Computed values

When VSe (vanadium selenide) [P6$_3$/mmc] is calculated with HSE (remark: not the ground state), the V/N is 19.4 A^3/atom. In the lab, it shows a volume of 16.59 Å³/atom (diffraction).
When Cu$_4$Ag$_2$Al$_9$ intermetallic [C2/m] (+0.75% uniaxial strain along [010]) is calculated with r²SCAN, the V/N is 14.7 A^3/atom.
We ran PET-MAD-S 1.6 (machine-learned potential) on Ti$_3$Ru$_2$Cu intermetallic [P4/mmm] and found that its V/N is 14.5 A^3/atom.
We ran optB88-vdW on Ti$_2$IrSi$_2$ (titanium iridium silicide) [P4/mbm] and found that its V/N is 14.8 A^3/atom.
When Zr4IrPdP2 [Pm] is calculated with r²SCAN, the V/N is 18.2 A^3/atom.
We ran r²SCAN on Rb$_2$Li$_2$ZrSe$_4$ (rubidium lithium zirconium selenide) [C222] and found that its V/N is 30.3 A^3/atom.
When Cs2CrF4 [I4/mmm] is calculated with r²SCAN (remark: not the ground state), the V/N is 19.7 A^3/atom.
When Hf2IrPdSi2 [P21/m] is calculated with r²SCAN, the V/N is 15.9 A^3/atom.
We ran GGA-PBEsol on CrPt$_2$In intermetallic [P4/mmm] (-2.4% biaxial strain in the (001) plane) and found that its V/N is 15.5 A^3/atom.
When InK2AsI6 [#146] is calculated with PET-OMAD-S (machine-learned potential), the V/N is 40.7 A^3/atom.
When Y2CN2O2 [P-3m1] is calculated with DFT-LDA, the V/N is 13.4 A^3/atom.
When Ti$_3$ZrC$_3$ (titanium zirconium carbide) [Cmcm] is calculated with HSE, the V/N is 12.1 A^3/atom.
When Y4SiO8 [C2/m] is calculated with GGA-PBEsol, the V/N is 13.5 A^3/atom.
We ran PET-OMat-S (machine-learned potential) on La$_2$Zr$_2$O$_7$ pyrochlore and found that its V/N is 14.5 A^3/atom. When it is measured, the volume is 14.26 Å³/atom (diffraction).
We ran r²SCAN on Bi$_6$In$_2$N (bismuth indium nitride) [Fm$\bar{3}$m] and found that its V/N is 27.3 A^3/atom.
When CoAl$_6$Ge$_2$ (cobalt aluminum germanide) [P$\bar{6}$2c] is calculated with r²SCAN, the V/N is 15.8 A^3/atom.
We ran r²SCAN on Ta$_2$O$_5$ (tantalum oxide) [Pbam] and found that its V/N is 17.3 A^3/atom. Experimentally, Ta2O5 (Pmmm) has a volume of 12.73 Å³/atom (diffraction).
When Pt3AuSn8 [R-3] (at 6 GPa) is calculated with r²SCAN, the V/N is 22.6 A^3/atom.
When MgCu5Sn [P4/mmm] is calculated with rVV10, the V/N is 15.6 A^3/atom.
When GaInP2 [P3m1] is calculated with GFN1-xTB (tight binding), the V/N is 24.1 A^3/atom.
When Ba2BiSbO6 [R-3] (-1% biaxial strain in the (0001) plane) is calculated with PET-MAD-S 1.6 (machine-learned potential), the V/N is 15.6 A^3/atom. Measurements on unstrained Ba2BiSbO6 (R-3) find a volume of 15.66 Å³/atom (diffraction).
When Hf$_5$Ag$_3$ intermetallic [P4/mmm] is calculated with PET-OMat-S (machine-learned potential), the V/N is 20.5 A^3/atom.
We ran rev-vdW-DF2 on Mo$_3$WSe$_8$ (molybdenum tungsten selenide) [R3m] and found that its V/N is 20.6 A^3/atom.
When Ba2FeTaO6 [P4/mmm] (-0.8% biaxial strain in the (001) plane) is calculated with BLYP (remark: not the ground state), the V/N is 14.3 A^3/atom.
We ran r²SCAN on InGaMgO$_4$ (indium gallium magnesium oxide) [R3m] (+1.6% biaxial strain in the (0001) plane) and found that its V/N is 11.9 A^3/atom.
When BaSrCuAsO [P$\bar{1}$] is calculated with HSE, the V/N is 23.0 A^3/atom.
When SnSeO5 [C2/c] (at 1.5 GPa) is calculated with CHGNet 0.3.0 (machine-learned potential), the V/N is 14.5 A^3/atom.
We ran BEEF-vdW on Ti$_2$MnCoSb$_2$ (titanium manganese cobalt antimonide) [R3m] and found that its V/N is 18.0 A^3/atom.
We ran GGA-PBEsol on MnFe$_5$CoNi intermetallic [Immm] (+3% biaxial strain in the (001) plane) and found that its V/N is 11.2 A^3/atom.
When Ba3Au2Zn2P4 [P-3m1] (at 8 GPa) is calculated with GGA-PBEsol, the V/N is 21.6 A^3/atom.
When SrAu$_2$Sn$_2$ intermetallic [P4/nmm] is calculated with r²SCAN, the V/N is 25.1 A^3/atom.
We ran rev-vdW-DF2 on RuO4 [C2/c] (at 1 GPa) and found that its V/N is 14.3 A^3/atom.